Computed values

LiAu3As2 (space group Cm), no spin / r²SCAN / D$_{calc}$ 8.94 g cm⁻³ / crystal binding energy relative to isolated atoms 3.07 eV per atom
sodium hexafluorophosphate (NaPF$_{6}$) (space group P312, no. 149) / r²SCAN / D$_{calc}$ 2.82 g cm⁻³ / formation energy ΔE$_{cp}$ relative to the most competing phases -122 meV/atom / crystal binding energy relative to isolated atoms 4.17 eV per atom; vs expt.: NaPF6 (cubic, Fm-3m): density = 2.505 g/cm³
Co2 In6 Mg3 Rb1 (space group P6/mmm, no. 191) / PBEsol+DMFT at 600 K with a fixed double counting, paramagnetic / band gap of the paramagnetic state from DMFT 0.0 eV / correlation-induced mass enhancement calculated with DMFT 1.5 / γ$_{DMFT}$ per f.u. 26.5 mJ/(mol K²) / largest unscreened (instantaneous) local moment along one axis within DMFT 1.39 μ_B / maximum persistent local magnetic moment along one axis in the paramagnetic state (DMFT) 0.4 μ_B
Co1 Si1 Ta1 (space group Cmcm, no. 63), spin polarization neglected / r²SCAN / D$_{calc}$ 11.67 g cm⁻³ / crystal binding energy relative to isolated atoms 6.36 eV per atom / density of states at the Fermi level 0.47 per eV per atom
Ni1 O6 Pd1 Pt2 (space group Immm, no. 71) / r2SCAN+U / enthalpy of formation -0.8 eV per atom
I2 O1 Ta1 (space group C2/m, no. 12) / r²SCAN / r2SCAN-calculated ε$_{inf}$ 6.30
K2TiO3 (space group Cmc21) / PBE / magnetization M 0.0 μB/atom
Ba3 Cl4 Cs2 Ge1 (space group Cmmm, no. 65) / HSEsol / calculated E$_{gap}$ 0.0 eV
B2 Tc1 V1 (space group I4$_{1}$md, no. 109) / r²SCAN / D$_{calc}$ 7.59 g cm⁻³ / formation energy ΔE$_{cp}$ relative to the most competing phases -13 meV/atom / crystal binding energy relative to isolated atoms 6.51 eV per atom / density of states at the Fermi level 0.43 per eV per atom
ordered CaTe$_{0.2}$Se$_{0.8}$ (space group I4/mmm, no. 139) / HSE06 / calculated smallest valence-to-conduction band separation at the same k-point 2.62 eV
Au2 Ca5 Pt3 (space group Cmcm, no. 63) / r²SCAN / magnetization M 0.0 μB/atom
Ba2 Ir1 N2 Rh1 (space group P$\bar{3}$m1, no. 164) / r2SCAN+rVV10 / shear modulus 27 GPa / elastic modulus (E) 72 GPa
Cr1 O5 S1 (space group Cm, no. 8) / r2SCAN+U / D$_{calc}$ 3.18 g cm⁻³
BPO4 (space group C2221) / r²SCAN / r2SCAN-calculated ε$_{inf}$ 2.57; vs expt.: BPO4 (tetragonal I-4): electronic permittivity = 2.7 (single crystal, in the basal plane, 300 K, FTIR reflectivity)
Ba3 In4 Ir4 (space group I$\bar{4}$3m, no. 217) / r²SCAN / compression modulus 83 GPa
Ba2 O6 Re1 Ti1 (space group Fm$\bar{3}$m, no. 225) / r²SCAN / magnetic polarization J 0.00 T / energy of the lowest non-ferromagnetic order relative to the ferromagnetic state -203 meV per magnetic atom